Computed values

Cu2NiTeO6 (I212121) was studied in r2SCAN+U+rVV10, where its modulus of rigidity equals 66 GPa and its elastic modulus equals 176 GPa.
Within r2SCAN meta-GGA, hexagonal MnScO3 is found to have a modulus of rigidity of 79 GPa and an elastic modulus of 209 GPa.
Within r2SCAN meta-GGA, LiNb2O5 (P1) is found to have a modulus of rigidity of 60 GPa and an elastic modulus of 156 GPa.
Hf4BN2 (Imma) was studied in r2SCAN meta-GGA, where its modulus of rigidity equals 133 GPa and its elastic modulus equals 327 GPa.
Ce2PbH2 (I4/mmm) was studied in r2SCAN meta-GGA, where its modulus of rigidity equals 28 GPa and its elastic modulus equals 71 GPa.
Ti2AsTe2 (R-3m) was studied in r2SCAN meta-GGA, where its modulus of rigidity equals 20 GPa and its elastic modulus equals 51 GPa.
Sr2NiRh2 (Cmce) was studied in r2SCAN meta-GGA, where its modulus of rigidity equals 29 GPa and its elastic modulus equals 75 GPa.
NaMo2(P2O7)2 (P1) was studied in r2SCAN+U, where its modulus of rigidity equals 32 GPa and its elastic modulus equals 82 GPa.
Mg3Ag7Hg2 (C2/m) was studied in r2SCAN meta-GGA, where its modulus of rigidity equals 22 GPa and its elastic modulus equals 62 GPa.
Within r2SCAN meta-GGA, antiperovskite Ti3InC is found to have a modulus of rigidity of 98 GPa and an elastic modulus of 244 GPa.
CrGeSbO6 (P4_2nm) was studied in r2SCAN+U, where its modulus of rigidity equals 128 GPa and its elastic modulus equals 324 GPa.
BaAs2 (Pc) was studied in r2SCAN meta-GGA, where its modulus of rigidity equals 19 GPa and its elastic modulus equals 46 GPa.
Within r2SCAN meta-GGA, FeCo4 (I4/m) is found to have a modulus of rigidity of 71 GPa and an elastic modulus of 192 GPa.
NaLiCdO2 (P3m1) was studied in r2SCAN meta-GGA, where its modulus of rigidity equals 27 GPa and its elastic modulus equals 73 GPa.
Within r2SCAN meta-GGA, CaIn3 (Pm-3m) is found to have a modulus of rigidity of 25 GPa and an elastic modulus of 63 GPa.
rhombohedral antimony tritelluride was studied in r2SCAN+rVV10, where its modulus of rigidity equals 20 GPa and its elastic modulus equals 50 GPa. Measurements on it find a shear modulus of 18 GPa (polycrystal, 300 K, resonant ultrasound) and a Young's modulus of 45 GPa (polycrystal, 300 K, resonant ultrasound).
Within r2SCAN+D4, C4H2ON3ClF6 (P21/c) is found to have a modulus of rigidity of 3 GPa and an elastic modulus of 7 GPa.
Nb3Tc2 (P4/mmm) was studied in r2SCAN+rVV10, where its modulus of rigidity equals 106.1 GPa and its elastic modulus equals 277 GPa.
Rb6O2Te (P4/mmm) was studied in r2SCAN meta-GGA, where its modulus of rigidity equals 5 GPa and its elastic modulus equals 14 GPa.
Within r2SCAN meta-GGA, Ti4Ta2Ge5 (Ibam) is found to have a modulus of rigidity of 94 GPa and an elastic modulus of 235 GPa.
Within r2SCAN+rVV10, α-aluminium oxide is found to have a modulus of rigidity of 167 GPa and an elastic modulus of 412 GPa. As measured, Al2O3 (R-3c) has a shear modulus of 160 GPa (ceramic, density 3.9 g/cm3) and a Young's modulus of 380 GPa (corundum, synthetic).
Within r2SCAN meta-GGA, Mg4TiN4 (P-1) is found to have a modulus of rigidity of 76 GPa and an elastic modulus of 190 GPa.
Within r2SCAN+rVV10, RbCaAs (P4/nmm) is found to have a modulus of rigidity of 12 GPa and an elastic modulus of 31 GPa.
Within r2SCAN+rVV10, cadmium diphosphide (CdP2) (I4_122) is found to have a modulus of rigidity of 28.9 GPa and an elastic modulus of 74 GPa.
Within r2SCAN meta-GGA, YNi6Zn6 (Immm) is found to have a modulus of rigidity of 57 GPa and an elastic modulus of 150 GPa.
Within r2SCAN meta-GGA, Mg2TeSe (R3m) is found to have a modulus of rigidity of 15 GPa and an elastic modulus of 41 GPa.
Within r2SCAN+rVV10, YZnAsO (P4/nmm) is found to have a modulus of rigidity of 43 GPa and an elastic modulus of 110 GPa.
Within r2SCAN+U, beta-Sr2CrO4 (Pna21) is found to have a modulus of rigidity of 40 GPa and an elastic modulus of 101 GPa.
Within r2SCAN meta-GGA, AgAl3As2Te2 (P-4m2) is found to have a modulus of rigidity of 26 GPa and an elastic modulus of 67.4 GPa.
Within r2SCAN+rVV10, RbInBr2 (R-3m) is found to have a modulus of rigidity of 6 GPa and an elastic modulus of 17 GPa.
MnFe4Ga (P-1) was studied in r2SCAN meta-GGA, where its modulus of rigidity equals 67 GPa and its elastic modulus equals 172 GPa.
Cu2InAlSe4 (I-4) was studied in r2SCAN meta-GGA, where its modulus of rigidity equals 27 GPa and its elastic modulus equals 71 GPa.